First-principles data

## Ag3Al4 in R-3m
LDA, for its lowest face results
surface energy: 0.94 J/m²
work function: 4.47 eV

## Ba₂CaP₂ in Cmc2₁, no. 36
r²SCAN, for its lowest face results
surface energy: 0.56 J/m²
ionisation energy of the face: 3.04 eV

## BaMg3Hg2 in C2/m
r²SCAN, for its lowest face results
surface energy: 0.60 J/m²
work function: 3.26 eV

## L12 Pd₃Au
r²SCAN, for its lowest face results
surface energy: 1.39 J/m²
work function: 5.29 eV

## Sr₂SnBi₂ in Immm, no. 71
r²SCAN+rVV10, for its lowest face results
surface energy: 0.54 J/m²
work function: 3.49 eV

## 4Ha-NbSe₂
r²SCAN+rVV10, for its lowest face results
surface energy: 0.19 J/m²
work function: 5.63 eV
measured: NbSe2 (P63/mmc): work function = 5.9 eV